Simulation summary

At the r2SCAN level, V_Co× (next to 9 Co and 3 Ir) in IrCo₃ (P6̄m2) (36-atom host supercell, Co-rich regime) (remark: doubtful: it includes the strain energy of another functional's geometry) shows a formation enthalpy of 1.73 eV.

At the PBEsol level, Fe substituting for Mn in MnSe (R-3m) (1 in 14) (remark: doubtful: it includes the strain energy of another functional's geometry) shows a substitutional energy of 1.11 eV.

According to r2SCAN, Al₃InAsSb₃ (R3m) has a ΔHf of -0.31 eV atom⁻¹.

At the PBE level, a freestanding sheet of cobalt(II) chloride (CoCl₂) shows a net spin moment of 1.00 μ_B/atom.

According to PBE+D3(BJ), the ordered InP₀.₆As₀.₄(100) surface (I4̄m2) (6.3 Å thin film) (remark: doubtful: it includes the strain energy of another functional's geometry) has a specific surface energy of 0.78 J/m2.

According to r2SCAN, monoclinic sodium hydroxide has an a of 3.380 Å, a unit cell dimension b of 3.373 Å, a ρ_calc of 2.119 g cm⁻³, an average nearest-neighbor distance of 1.404 Å, a conventional unit-cell parameter β of 105.9 deg and a shortest interatomic distance of 0.962 Å. In experiments on NaOH (Cmcm), the density is 2.03 g/cm³.

At the PBE+D3(BJ) level, the (0001) surface of Au3Mg2 (P-3m1) (11.2 Å film) (remark: doubtful) shows a N(E) within ~0.2 eV of EF of 0.376 states/eV per atom.

According to PBE0@PBE, the (110) surface of aluminum nitride (AlN) (F4̄3m) (10.9 Å thin film) has a calculated min. direct gap of 4.701 eV. In the lab, AlN (F-43m) shows a smallest direct gap of 5.93 eV (film, spectroscopic ellipsometry).

At the PBEsol level, V_Ge× (site 2 of 2) in ordered Ge₁.₅Si₁.₅N₄ (C2) (supercell size: 28 atoms) shows a calculated max. energy gap near EF of 2.173 eV and a calculated ε(lowest unoccupied) − ε(highest occupied) of 0.000 eV.

At the PBEsol level, a slab cut parallel to the (100) plane of NaGa₄ (with a thickness of about 8 Å) shows a calculated energy gap of 0.00 eV.

At the r2SCAN level, Gaᵢ× in In₄GaAlN₆ (P3m1) (supercell size: 36 atoms, reference: pure elements) (remark: doubtful: it includes the strain energy of another functional's geometry) shows a formation enthalpy of 3.82 eV.

According to PBE+D4, a neutral Mg interstitial in MgS (P63mc) (64-atom cell) has a total spin magnetic moment of the cell of 0.000 Bohr magnetons and a maximum atom-resolved spin moment of 0.000 Bohr magnetons.

According to PBE, the (110) surface of L10 PtZn (P4/mmm) (6.1 Å film) has an average nearest-neighbor distance of 2.656 Å, a z_max − z_min of the slab's atomic positions of 4.259 Å and a shortest interatomic distance of 2.612 Å.

According to PBE, cubic perovskite KMgF3 (Pm-3m) has a V/N of 13.2 Å3/atom. As measured, it has a volume of 12.70 Å³/atom (diffraction).

At the PBE level, Pb_Al (site 4 of 5) in In₂Al₅AsSb₆ (P1) (1 in every 10 substituted) (remark: doubtful: it includes the strain energy of another functional's geometry) shows a substitutional energy of 1.03 eV.

At the LAK level, Bi_Te (site 1 of 4) in Pt₃Se₂Te₄ (Cm) (12.5% Bi substitution) shows a N(E) within ~0.4 eV of EF of 0.224 states/eV per atom.

According to SevenNet-0 (machine-learned potential), NaLaHf₂O₆ (Imm2) has a ΔHf of -3.32 eV atom⁻¹.

According to r2SCAN+D3(BJ), a sheet of rhombohedral Sb2Te3 (R-3m) (2 layers) has a calculated energy gap of 0.63 eV. Experiment gives bulk Sb2Te3 (layered quintuple-layer structure, R-3m) a band gap of 0.2 eV (scanning tunneling spectroscopy).

At the LDA level, MgMn6Ga3As3 (P-6m2) (remark: doubtful: it includes the strain energy of another functional's geometry) shows a ΔHf of -0.10 eV atom⁻¹.

At the PBEsol level, TiHf₂NbO₈ (Pmmm) shows an a of 3.121 Å, a unit cell dimension b of 6.735 Å, a c lattice constant of 6.758 Å, a ρ_calc of 7.315 g cm⁻³, an average nearest-neighbor distance of 2.024 Å and an avg. distance from Hf to its 6 NNs of 2.063 Å.

According to PBEsol, V_Al× (next to 1 As and 3 Bi) in GaAl₃As₃Bi (R3m) (supercell size: 32 atoms) (remark: doubtful) has a total spin magnetic moment of the cell of 1.028 Bohr magnetons.

According to PBE, FeCo₂Zn (P4/mmm) has a N(E) within ~0.2 eV of EF of 0.772 states/eV per atom, a mean Fermi velocity ⟨vF⟩ of 2.687 10⁵ m/s, a spin polarization P close to the Fermi level of -44.48 %, a polycrystalline shear modulus in the Voigt-Reuss-Hill approximation of 71.24 GPa, an aggregate Young's modulus Y (VRH) of 186.5 GPa and an elastic stiffness constant C11 of 221.5 GPa.

According to PBE, ScInGa2O6 (P3m1) has a calculated max. energy gap near EF of 2.016 eV and a calculated ε(lowest unoccupied) − ε(highest occupied) of 2.016 eV.

At the PBEsol level, Au substituting for Pt in AgPtCu (P3m1) (25% Au) shows an a of 2.760 Å, a c lattice constant of 6.633 Å, a mean distance between the dopant and its 12 nearest neighbours of 2.768 Å and a volume change per atom of 1.546 %.

According to PBEsol, WMoGe₂Si₂ (C2/m) has a shortest interatomic distance of 2.620 Å.

According to PBE, the (0001) surface of HfC (P63/mmc) (4.6 Å film) has an electron affinity (EA) of 2.85 eV.

At the PBE level, the TaWC(112̄0) surface (P3m1) (7.7 Å thin film) (remark: doubtful: it includes the strain energy of another functional's geometry) shows a specific surface energy of 3.63 J/m2.

At the PBE level, the RhPtO₄(010) surface (Cmmm) (9.7 Å thin film) shows an average nearest-neighbor distance of 1.979 Å, a z_max − z_min of the slab's atomic positions of 8.967 Å and a shortest interatomic distance of 1.925 Å.

At the PBE+D3(BJ) level, NbWSe₄ (Cm) shows a ΔHf of -0.71 eV atom⁻¹.

According to r2SCAN, Sb_Si in ordered Ge₀.₇₅Si₀.₂₅ (P6̄m2) (12.5% Sb substitution) has an a of 4.003 Å, a c lattice constant of 13.02 Å, a mean distance between the dopant and its 4 nearest neighbours of 2.630 Å and a volume change per atom of 2.642 %.

According to HSE06@PBE, a sheet of BiSbSe2Te (R3m) (2 layers) has a calculated min. direct gap of 0.963 eV. As measured, bulk BiSbSe2Te (alloy, R-3m) has a band gap of 0.16 eV (300 K, onset of infrared transmittance).

At the LDA level, Sb substituting for Se (next to 2 Ge and 1 Sn) in SnGeSe4 (P2/m) (1 in 16) shows a substitutional energy of 0.56 eV.